DFT results

[HSE06+BSE] trigonal AlGeO3 (P-31m): refractive index at λ = 589 nm from the Bethe–Salpeter equation = 1.881
[HSE06+BSE] chalcopyrite beryllium silicon nitride, under biaxial strain of -1% in the (110) plane: refractive index at λ = 589 nm from the Bethe–Salpeter equation = 2.172
[HSE06+BSE] ScLaO3 (C2/c): refractive index at λ = 589 nm from the Bethe–Salpeter equation = 2.193 [measured: ScLaO3 (Pnma): refractive index 2.15 (film, ellipsometry at 400 nm)]
[HSE06+BSE] trigonal magnesium antimonate (P-31m): refractive index at λ = 589 nm from the Bethe–Salpeter equation = 1.903 [measured: MgSb2O6 (bystromite, P42/mnm): refractive index 1.885 (at 589 nm)]
[HSE06+BSE] rhombohedral strontium tin oxide (R-3c): refractive index at λ = 589 nm from the Bethe–Salpeter equation = 2.083
[HSE06+BSE] Hf2SiGeO8 (I-4m2): refractive index at λ = 589 nm from the Bethe–Salpeter equation = 2.014
[HSE06+BSE] LuBiO3 (R-3): refractive index at λ = 589 nm from the Bethe–Salpeter equation = 2.397
[G0W0+BSE] orthorhombic BaMgS2 (Cmcm): refractive index at λ = 589 nm from the Bethe–Salpeter equation = 2.258
[HSE06+BSE] rhombohedral BaI6K2Sr (R3), -1.5% biaxial strain in (0001), no Poisson relaxation: refractive index at λ = 589 nm from the Bethe–Salpeter equation = 2.010
[HSE06+BSE] Ra2ZrSnO6 (Fm-3m), +1% biaxial strain in the (001) plane: refractive index at λ = 589 nm from the Bethe–Salpeter equation = 2.201
[HSE06+BSE] orthorhombic distrontium stannate (Cmce), under biaxial strain of -3% in the (100) plane: refractive index at λ = 589 nm from the Bethe–Salpeter equation = 2.004
[G0W0+BSE] trigonal lanthanum yttriate (P-3m1), at 5 GPa: refractive index at λ = 589 nm from the Bethe–Salpeter equation = 2.166
[HSE06+BSE] InAl3O6 (R-3): refractive index at λ = 589 nm from the Bethe–Salpeter equation = 1.868
[HSE06+BSE] monoclinic AlB3N4 (Pm), uniaxial strain ∥ [001]: -1%: refractive index at λ = 589 nm from the Bethe–Salpeter equation = 2.340
[HSE06+BSE] Ca2SnO4 (Pbam), +1.5% biaxial strain in the (001) plane: refractive index at λ = 589 nm from the Bethe–Salpeter equation = 2.025
[HSE06+BSE] tetragonal hafnium(IV) oxide (P4_2/nmc), under biaxial strain of -1.2% in the (001) plane: refractive index at λ = 589 nm from the Bethe–Salpeter equation = 2.246 [measured: unstrained HfO2 (phase not stated): refractive index 2.08 (at 600 nm, 298 K)]